Calculated properties

Compound	Symmetry	Case	measured	Theory	Calculated band-gap energy [eV]
TlSc₂P₃	P6̄m2	-	-	WC	0.00
Ga₃In₂AlN₆	Cm	+1.5% strain applied along the [100] axis	-	HSE06@PBE	1.99
Sn₂Cu₃Ag₃	Amm2	-	-	DFT-PBE	0.00
TiNb₂HfSi₄	Pmmm	P = 10 GPa	-	vdW-DF-C09	0.00
cubic AlSb	-	-	band gap = 1.58 eV (sphalerite, 300 K, indirect)	HSE06@PBE	1.73
Al₃BAs₄	P4̄3m	-	-	PBEsol+D3	0.67
NbTaO₅	P2/m	-	-	DFT-HSE06	3.09
SbP4TaO10	Pc	-	-	DFT-PBEsol	1.56
Cd3Zn2S3Se2	Cm	+1.5% uniaxial strain along [001]	-	DFT-r2SCAN	1.45
OI-HfO₂	-	+1.6% (001) biaxial strain, out-of-plane dimension fixed	unstrained HfO2 (P21/c): band gap = 5.9 eV	DFT (LDA)	3.78
Al₂InScN₄	P3m1	(112̄0) in-plane biaxial strain of -1.5%	-	GW (G0W0 from PBE)	2.68
3R-MoS₂	-	-	-	PBE+D3(BJ)	0.77